Calculated properties

Within r²SCAN, Cr1 Ir4 Rh2 (space group P-31m) is found to have a calculated E<sub>gap</sub> of 0.00 eV. In1 Pd6 Zr3 (space group P4/mmm) was studied in r²SCAN, where its net magnetic moment μ equals 0.00 Bohr magnetons per atom. Within r²SCAN, the B4 O8 U1(2 0 -1) surface (space group C2/c) is found to have a γ<sub>surf</sub> of 1.00 J m-2. Within r2SCAN+rVV10, the neutral Al vacancy (V<sub>Al</sub>) in Al3 Na3 Sb4 (space group I-43d) is found to have a change in net spin moment caused by a single vacancy of 2.99 Bohr magnetons. Within r²SCAN, As1 Pd1 Sb1 (space group P2<sub>1</sub>3) is found to have a formation energy from the elements of -0.34 eV/atom. Cs2TlBiSe3 (space group P-1) was studied in r2SCAN+rVV10, where its density equals 5.62 g/cm3, its decomposition energy ΔE<sub>d</sub> (compound minus competing phases) equals 61 meV atom⁻¹ and its cohesive energy of the solid equals 2.95 eV/atom. Within r²SCAN, Ni4Ga2Ge5 (space group R3m) is found to have a density of 7.62 g/cm3, a decomposition energy ΔE<sub>d</sub> (compound minus competing phases) of 57 meV atom⁻¹, a cohesive energy of the solid of 4.16 eV/atom and a Fermi-level density of states of 0.35 per eV per atom. The (010) surface of RbGeOF (space group Pna21) was studied in r²SCAN, where its γ<sub>surf</sub> equals 0.07 J m-2. Rb2FeSi3O9 (space group P-1) was studied in r2SCAN+U, where its volume equals 13.5 Å³/atom. Be3 H9 La1 (space group P1) was studied in r²SCAN, where its volume equals 9.3 Å³/atom. Within r²SCAN, the L12 Cu<sub>3</sub>Au(1 0 0) surface is found to have a γ<sub>surf</sub> of 1.54 J m-2. Ca6 Co1 N6 V1 (space group R3) was studied in r²SCAN, where its volume equals 15.5 Å³/atom. Within r²SCAN, Lu2CoRuGa2 (space group Pmc21) is found to have a bulk modulus B of 107 GPa. Measurements on BaF2 (Fm-3m) find a volume of 19.86 Å³/atom (diffraction). barium fluoride (space group P4/nmm) was studied in r²SCAN, where its volume equals 18.1 Å³/atom. ordered Mn<sub>3</sub>Fe<sub>2</sub>Ge<sub>2.5</sub>Si<sub>0.5</sub> (space group P1) was studied in r²SCAN, where its volume equals 13.3 Å³/atom. Within r²SCAN, La2 O32 Sr29 (space group I4/mmm) is found to have a density of 5.03 g/cm3, a decomposition energy ΔE<sub>d</sub> (compound minus competing phases) of 25 meV atom⁻¹ and a cohesive energy of the solid of 5.40 eV/atom. Within HSE06, Li1 O6 Sn1 W1 Y1 (space group P2<sub>1</sub>) is found to have a calculated E<sub>gap</sub> of 2.65 eV. Mo13 N24 (space group C2/m) was studied in r2SCAN+rVV10, where its volume equals 9.7 Å³/atom. Mg3(SO4)2(SeO4) (space group I41/amd) was studied in HSEsol, where its net magnetic moment μ equals 0.00 Bohr magnetons per atom. Within r²SCAN, Ba6 Mg1 Ni2 O18 W3 (space group I4/mmm) is found to have a net magnetic moment μ of 0.00 Bohr magnetons per atom. Cs3 Cu1 S4 Se1 W1 (space group P2<sub>1</sub>/m) was studied in r2SCAN+rVV10, where its bulk modulus B equals 14 GPa. Within r²SCAN, Ge3 Mn1 Ni5 (space group P6<sub>3</sub>/mcm) is found to have a density of 8.71 g/cm3, a decomposition energy ΔE<sub>d</sub> (compound minus competing phases) of 51 meV atom⁻¹, a cohesive energy of the solid of 4.48 eV/atom and a Fermi-level density of states of 0.48 per eV per atom. Ga4 Mg3 Pt17 (space group P422) was studied in r²SCAN, where its volume equals 15.0 Å³/atom. Ge1 O6 Ta2 (space group C2/c) (temperature: 1200, phases: crystal) was studied in r2SCAN+rVV10, where its V<sub>cryst</sub> (AIMD, 1200 K) equals 12.93 Å³/atom.